MACE-MPA-0 (machine-learned potential) gives Si5Ge3 (space group P-43m, no. 215) a volume of 21 Å³/atom.
Experimentally, SnO2 (P42/mnm) has a volume of 11.97 Å³/atom (diffraction). GGA-PBE gives rutile SnO2 (space group P42/mnm) a volume of 13 Å³/atom.
GGA-PBEsol gives Sn2Si2CGe3 (space group R3m, no. 160) a volume of 22 Å³/atom.
LAK predicts that K2CaNI (space group P4/mmm, no. 123) has a volume of 31 Å³/atom.
GGA-PBEsol gives Ti2Fe4GeC (space group R-3m) a volume of 11 Å³/atom.
MACE-MPA-0 (machine-learned potential) predicts that TiMoC (space group P3m1, no. 156) (+0.5% [0001] uniaxial strain) has a volume of 12 Å³/atom.
rigid-ion Morse (force field) gives BST 50/50 (space group Fm-3m, no. 225) ((110) in-plane biaxial strain of +1%) a volume of 13 Å³/atom.
GGA-PBE gives Ni6InAs (space group P4/mmm, no. 123) a volume of 12 Å³/atom.
Measurements on Si3N4 (P31c) find a volume of 10.49 Å³/atom (diffraction). PET-OMat-S (machine-learned potential) gives α-trisilicon tetranitride (space group P31c, no. 159) a volume of 11 Å³/atom.
GGA-PBEsol predicts that Ba2HfTe4 (space group I4/mmm, no. 139) has a volume of 37 Å³/atom.
Experimentally, TiCu (P4/nmm) has a volume of 14.22 Å³/atom (diffraction). revPBE predicts that gamma-TiCu (space group P4/nmm) has a volume of 15 Å³/atom.
GGA-PBE gives NiMo2 (space group Fm-3m) a volume of 16 Å³/atom.
In the lab, Lu3InN (Pm-3m) shows a volume of 20.39 Å³/atom (diffraction). GGA-PBE predicts that inverse perovskite Lu3InN has a volume of 21 Å³/atom.
r²SCAN gives In3P2As (space group I-4m2, no. 119) a volume of 27 Å³/atom.
PET-MAD-S 1.6 (machine-learned potential) predicts that Sn2GeSi (space group Cm, no. 8) has a volume of 23 Å³/atom.
optB88-vdW gives Sr2PbSnO6 (space group C2/m) (+1.5% biaxial strain in the (001) plane) a volume of 15 Å³/atom.
As measured, Ge (Fd-3m) has a volume of 22.64 Å³/atom (298 K, diffraction). GGA-PBEsol predicts that germanium (space group C2/m, no. 12) has a volume of 18 Å³/atom.
GGA-PBEsol gives MgMn6Sn6 (space group P6/mmm, no. 191) ((0001) in-plane biaxial strain of +2%) a volume of 17 Å³/atom.
Experimentally, TaO2 (I41/a) at ambient pressure has a volume of 11.31 Å³/atom (diffraction). GGA-PBEsol predicts that rutile TaO2 (space group P42/mnm) (at 9 GPa) has a volume of 11 Å³/atom.
PBE+D3(BJ) predicts that Al5P2As3 (space group R3m) (+1% biaxial strain in the (0001) plane) has a volume of 22 Å³/atom.
Experimentally, Pt (Fm-3m) has a volume of 15.08 Å³/atom (diffraction). GGA-PBEsol predicts that fcc platinum has a volume of 15 Å³/atom.
Experiment gives unstrained CdS (F-43m) a volume of 24.81 Å³/atom (diffraction). Stillinger-Weber (force field) gives zinc-blende CdS (space group F-43m) (+2% uniaxial strain along [111]) a volume of 25 Å³/atom.
PET-MAD-S 1.6 (machine-learned potential) predicts that HgGeO3 (space group R32, no. 155) ((0001) in-plane biaxial strain of -3%) has a volume of 11 Å³/atom.
MACE-MPA-0 (machine-learned potential) predicts that Ta3CN2 (space group Imm2, no. 44) ((001) in-plane biaxial strain of +1%) has a volume of 12 Å³/atom.